Computed values

[r2SCAN meta-GGA] delafossite palladium cobaltate (space group R3̄m): C33 = 597 GPa, C44 = 60.7 GPa, C66 = 110 GPa
[DFT-LDA] Cr2GeC MAX phase (space group P63/mmc): C33 = 392 GPa, C44 = 97.6 GPa, C66 = 89.0 GPa
[rVV10] Ti₂AlC MAX phase: C33 = 274 GPa, C44 = 111 GPa, C66 = 118 GPa
[r²SCAN+D3] CsH₂PO₄ (cesium dihydrogen phosphate) (space group P2₁/m): C33 = 41.3 GPa, C44 = 10.1 GPa, C66 = 10.5 GPa
[LAK] titanium tin carbide MAX phase: C33 = 275 GPa, C44 = 101 GPa, C66 = 94.5 GPa
[AM05] β-HfB₂O₅: C33 = 443 GPa, C44 = 151 GPa, C66 = 130 GPa
[r²SCAN+D3] filled skutterudite LaRu₄Sb₁₂: C33 = 218 GPa, C44 = 46.2 GPa, C66 = 46.2 GPa
[MS2] siderite (iron carbonate) (space group R3̄c): C33 = 200 GPa, C44 = 112 GPa, C66 = 153 GPa; vs measured: C33 = 125 GPa (by Brillouin spectroscopy), C44 = 41 GPa (by Brillouin spectroscopy), C66 = 59 GPa (give or take 3, by Brillouin spectroscopy)
[optB88-vdW] zircon-type thulium phosphate: C33 = 379 GPa, C44 = 82.6 GPa, C66 = 21.0 GPa; vs measured: C44 = 67 GPa (zircon, earlier measurement), C66 = 16 GPa (zircon, earlier measurement)
[r²SCAN+rVV10] wurtzite indium nitride (space group P6₃mc): C33 = 229 GPa, C44 = 49.8 GPa, C66 = 55.5 GPa; vs measured: InN (P63mc): C33 = 265 GPa (film, grazing-incidence inelastic x-ray scattering), C44 = 55 GPa (film, grazing-incidence inelastic x-ray scattering), C66 = 58 GPa (film, grazing-incidence inelastic x-ray scattering)
[optB86b-vdW] xenotime holmium phosphate: C33 = 372 GPa, C44 = 77.2 GPa, C66 = 17.8 GPa
[vdW-DF3-opt2] η′-Cu₆Sn₅: C33 = 130 GPa, C44 = 30.4 GPa, C66 = 36.3 GPa
[r²SCAN+rVV10] rock-salt potassium fluoride: C33 = 85.6 GPa, C44 = 11.7 GPa, C66 = 11.7 GPa; vs measured: C44 = 12.52 GPa (NaCl type, single crystal, 300 K, adiabatic)
[RPBE] orthorhombic chrome carbide: C33 = 469 GPa, C44 = 226 GPa, C66 = 230 GPa
[r²SCAN0] hexagonal chromium monohydride: C33 = 160 GPa, C44 = 60.0 GPa, C66 = 75.2 GPa
[DFT (PBEsol)] EuO (europium monoxide) (space group Fm3̄m): C33 = 239 GPa, C44 = 58.7 GPa, C66 = 58.7 GPa; vs measured: C44 = 54.2 GPa (single crystal, 78 K, ultrasonic velocities)
[AM05] NaOsO3 (space group Pnma): C33 = 264 GPa, C44 = 68.5 GPa, C66 = 72.6 GPa
[DFT (PBE)] Fe₃Si (triiron silicide) (space group Fm3̄m): C33 = 292 GPa, C44 = 146 GPa, C66 = 146 GPa; vs measured: C44 = 135 GPa (single crystal, 293 K, ultrasonic)
[rVV10] RuB2-type osmium diboride: C33 = 732 GPa, C44 = 190 GPa, C66 = 190 GPa
[DFT (PBE)] CsCl-type TmZn: C33 = 96.3 GPa, C44 = 47.7 GPa, C66 = 47.7 GPa; vs measured: C44 = 52.2 GPa (300 K)
[r²SCAN+D4] rock-salt hafnium carbide: C33 = 528 GPa, C44 = 190 GPa, C66 = 190 GPa; vs measured: C44 = 180 GPa
[vdW-DF2] chalcopyrite zinc silicon phosphide (space group I4̄2d): C33 = 117 GPa, C44 = 65.9 GPa, C66 = 62.3 GPa
[r²SCAN0] rock-salt chromium nitride: C33 = 661 GPa, C44 = 196 GPa, C66 = 196 GPa
[LAK] C49 zirconium disilicide: C33 = 299 GPa, C44 = 108 GPa, C66 = 114 GPa